Q: What does GGA-PBEsol give for a (010) slab of VGeSn in Fdd2, orthorhombic (film 6.7 angstroms in thickness) (remark: doubtful)?
A: The density of states within about 0.2 eV of the Fermi level is 0.937 states/eV per atom, the spin polarisation near the Fermi level is 15.61 % and the largest spin moment on one atom is 1.615 μB.

Task: estimate the HSE result for an ultrathin sheet of ordered Sb2Se1.5Te1.5 (remark: doubtful).
Answer: ionization potential 5.27 eV

In the lab, Si3N4 (P63/m) shows a volume of 10.39 Å³/atom (200 K, diffraction).
Q: What does SevenNet-0 (machine-learned potential) give for beta-Si3N4 in P63/m, hexagonal?
A: The volume is 10.6 Å³ per atom.

Task: estimate the GGA-PBEsol result for the (11-20) surface of HfZr in P-6m2 (9.5 Å film).
Answer: work function 3.21 eV

Q: What does GGA-PBEsol give for pyrite-type NiAs2?
A: The density of states within about 0.4 eV of the Fermi level is 0.300 states/eV per atom.

Task: estimate the PET-MAD-S 1.6 (machine-learned potential) result for a (11-20) slab of TiNaAsCl in R3m, rhombohedral (film 3.5 angstroms in thickness).
Answer: surface energy 0.42 J/m²

Task: estimate the DFT-LDA result for Mg substituting for Bi (next to 2 S and 4 Te) in Bi4Sb2STe8 in P-1 (1 in 8) (remark: doubtful: it includes the strain energy of another functional's geometry).
Answer: substitution energy -1.01 eV

Q: What does GGA-PBE give for the (11-20) surface of MgZrO3 in R3c (8.0 Å film)?
A: The electron affinity is 2.91 eV.

Task: estimate the DFT-LDA result for a (11-20) slab of GaInPSb in R3m, rhombohedral (film 8.5 angstroms in thickness).
Answer: electron affinity 4.17 eV

As measured, ZrO2 (phase not stated) has a mean surface energy of 0.6 J/m².
Task: estimate the GGA-PBE result for a (100) slab of polar orthorhombic ZrO2 (film 13.1 angstroms in thickness) (remark: doubtful: it includes the strain energy of another functional's geometry).
Answer: surface energy 1.14 J/m²

Task: estimate the RPBE result for the (001) surface of AuBe in P213 (4.7 Å film).
Answer: density of states within about 0.2 eV of the Fermi level 0.288 states/eV per atom

Q: What does WC give for a (11-20) slab of ordered Cs0.25K0.75Cl in R-3m, rhombohedral (film 6.9 angstroms in thickness) (remark: doubtful: it includes the strain energy of another functional's geometry)?
A: The surface energy is 0.27 J/m².